* W2MoSi6 (space group Immm): AM05 electronic DOS in a window of about ±0.4 eV centered on the Fermi energy 0.132 states/eV per atom
* La3In8Pb (space group Pmmm), substitutional Cd on the In site (CdIn) (site 3 of 5), 6.25% Cd substitution: r²SCAN (remark: doubtful) electronic DOS in a window of about ±0.4 eV centered on the Fermi energy 0.470 states/eV per atom
* elemental antimony (Sb) (space group C2/m), substitutional Ge (GeSb), 12.5% Ge doping, +0.75% biaxial strain in the (11-20) plane: r²SCAN (remark: doubtful) electronic DOS in a window of about ±0.4 eV centered on the Fermi energy 0.312 states/eV per atom
* TaNb3N4 (space group Pmm2), neutral Nb vacancy (site 1 of 3), 32-atom cell: GGA-PBEsol electronic DOS in a window of about ±0.4 eV centered on the Fermi energy 0.261 states/eV per atom
* InGaSbBi (space group R3m), neutral Sb vacancy (VSb), supercell of 28 atoms: GGA-PBEsol electronic DOS in a window of about ±0.4 eV centered on the Fermi energy 0.314 states/eV per atom
* HfMoC (space group Pnma): GGA-PBE electronic DOS in a window of about ±0.4 eV centered on the Fermi energy 0.540 states/eV per atom
* TiAlC2 (space group R-3m): r²SCAN electronic DOS in a window of about ±0.4 eV centered on the Fermi energy 0.399 states/eV per atom
* TaNb2N3 (space group P-6m2), neutral N vacancy (VN) (next to 6 Nb), supercell of 24 atoms: GGA-PBEsol electronic DOS in a window of about ±0.4 eV centered on the Fermi energy 0.299 states/eV per atom
* NiPt15 (space group Im-3m): TPSS electronic DOS in a window of about ±0.4 eV centered on the Fermi energy 1.616 states/eV per atom
* Ta5In3 (space group Im-3m): GGA-PBEsol electronic DOS in a window of about ±0.4 eV centered on the Fermi energy 0.981 states/eV per atom
* NaCl-type scandium monocarbide: GGA-PBEsol electronic DOS in a window of about ±0.4 eV centered on the Fermi energy 0.705 states/eV per atom
* Cd3SnTe4 (space group P4/mmm), Bi substituting for Sn, 1 in 4: GGA-PBE (remark: doubtful) electronic DOS in a window of about ±0.4 eV centered on the Fermi energy 0.205 states/eV per atom
* TiTaAl6 (space group P4/mmm), substitutional Hf on the Ta site (HfTa), 1 of 4 replaced: GGA-PBEsol electronic DOS in a window of about ±0.4 eV centered on the Fermi energy 0.335 states/eV per atom
* BeGeAsP (space group Pm): GGA-PBEsol electronic DOS in a window of about ±0.4 eV centered on the Fermi energy 0.071 states/eV per atom
* Rh2Ni3Al10 (space group P4/mmm), neutral Ni antisite on the Rh site (NiRh), supercell of 30 atoms: GGA-PBEsol electronic DOS in a window of about ±0.4 eV centered on the Fermi energy 0.440 states/eV per atom
* 1T-titanium(IV) sulfide, neutral Ti self-interstitial (Ti_{i}), 27-atom simulation cell, +3% equibiaxial strain parallel to (0001): LDA electronic DOS in a window of about ±0.4 eV centered on the Fermi energy 0.487 states/eV per atom
* silver monoxide (AgO) (space group P42/mmc), substitutional B on the O site (BO), 12.5% B doping, -0.8% biaxial strain in the (001) plane: PBE+D3(BJ) (remark: doubtful: the average over energy may be far from the value at the Fermi level itself, and can even change the other way) electronic DOS in a window of about ±0.4 eV centered on the Fermi energy 0.420 states/eV per atom
* TaMoN2 (space group P-6), substitutional Nb on the Ta site (NbTa) (6-fold site), 16.7% Nb substitution: GGA-PBE electronic DOS in a window of about ±0.4 eV centered on the Fermi energy 0.508 states/eV per atom
* full-Heusler TiAlRu2: r²SCAN (remark: doubtful) electronic DOS in a window of about ±0.4 eV centered on the Fermi energy 0.710 states/eV per atom
* Li4Na2HgPb (space group P4/mmm), neutral Hg vacancy (VHg), supercell of 32 atoms: r²SCAN electronic DOS in a window of about ±0.4 eV centered on the Fermi energy 0.372 states/eV per atom
* SrHfRu2Si2 (space group P4mm), neutral Ru antisite on the Hf site (RuHf), supercell of 24 atoms: GGA-PBEsol electronic DOS in a window of about ±0.4 eV centered on the Fermi energy 0.650 states/eV per atom
* TiPtSe3Te, substitutional I on the Te site (ITe) in a sheet, 1 of 6 replaced: GGA-PBE electronic DOS in a window of about ±0.4 eV centered on the Fermi energy 0.215 states/eV per atom
* CsBiO3 (space group Pm-3m): GGA-PBEsol electronic DOS in a window of about ±0.4 eV centered on the Fermi energy 0.457 states/eV per atom, arithmetic mean of the Voigt and Reuss shear moduli 66.36 GPa, VRH Young's modulus 159.2 GPa, elastic stiffness c11 193.1 GPa, elastic stiffness c12 36.10 GPa, elastic stiffness c44 59.30 GPa
* PtCo2Si6 (space group Immm), neutral Si vacancy (9-fold site), 36-atom cell: GGA-PBE electronic DOS in a window of about ±0.4 eV centered on the Fermi energy 0.350 states/eV per atom
* MoSi3C4 (space group Cm), neutral Si vacancy (VSi) (site 3 of 6), supercell of 32 atoms: GGA-PBE electronic DOS in a window of about ±0.4 eV centered on the Fermi energy 0.338 states/eV per atom
* Ti2Rh3Co3 (space group P-4m2), substitutional Ni on the Co site (NiCo) (next to 4 Co, 4 Rh and 4 Ti), 16.7% Ni substitution: GGA-PBE electronic DOS in a window of about ±0.4 eV centered on the Fermi energy 1.136 states/eV per atom, near-EF spin polarization -16.21 %
* In2PSb (space group R3m), Sn substituting for Sb, 1 in 7: GGA-PBE electronic DOS in a window of about ±0.4 eV centered on the Fermi energy 0.134 states/eV per atom
* HfTaN2 (space group P-6m2), substitutional C on the N site (CN), 1 of 18 replaced: LDA electronic DOS in a window of about ±0.4 eV centered on the Fermi energy 0.332 states/eV per atom
* CoNiSi4 (space group R-3m), neutral Ni vacancy (VNi), supercell of 24 atoms: LDA electronic DOS in a window of about ±0.4 eV centered on the Fermi energy 0.267 states/eV per atom
* nickel (Ni) (space group I4/mmm), at a (001) biaxial strain of +1.5%: LDA (VWN) electronic DOS in a window of about ±0.4 eV centered on the Fermi energy 1.657 states/eV per atom, near-EF spin polarization -63.03 %, largest on-site spin moment 0.638 μB [observed: unstrained Ni (Fm-3m): ordered moment 0.62 μB (for Ni, neutron scattering)]
* WMoSi4 (space group Imma): r²SCAN electronic DOS in a window of about ±0.4 eV centered on the Fermi energy 0.093 states/eV per atom
* HfTaNbC3 (space group Imm2), neutral Hf antisite on the Ta site (HfTa), supercell of 30 atoms: MS2 electronic DOS in a window of about ±0.4 eV centered on the Fermi energy 0.276 states/eV per atom